Computed values

When PbNbS2 (space group P6_3/mmc) is calculated with r²SCAN+rVV10, from the optical spectrum, the plasma energy of the free electrons is 4.39 eV.
We ran r2SCAN on RhIrP (space group F-43m) and found that its net magnetic moment is 0.00 μB/atom.
We ran r²SCAN+rVV10 on KCu4P2 (space group P6_3/mmc) and found that its spin polarisation of the current, negative for the minority spin is 0.0 %, its root-mean-square Fermi velocity is 6.85 10⁵ m/s, its lowest plasma frequency of any direction is 0.25 eV, its resistivity times mean free path is 21.1 10⁻¹⁶ Ω m², its resistivity times mean free path, along the best axis is 14.1 10⁻¹⁶ Ω m² and its highest plasma frequency of any direction is 5.04 eV.
When CsCu3O2 (space group P-3m1) is calculated with HSE06, the computed band gap is 2.79 eV.
We ran HSE06 on BaAg2S2 (space group P-3m1) and found that its computed band gap is 2.00 eV.
When CeMn2B6 (space group Immm) is calculated with PBE, the volume is 9.1 Å³/atom.
We ran r²SCAN, from the optical spectrum on Nb3Re2 (space group P4/mmm) and found that its plasma energy of the free electrons is 5.35 eV.
When HoVO4 (space group I41/a) is calculated with r2SCAN (remark: 4f levels left out), the computed band gap is 3.09 eV. In the lab, HoVO4 (I41/amd) shows a band gap of 3.79 eV (optical absorption).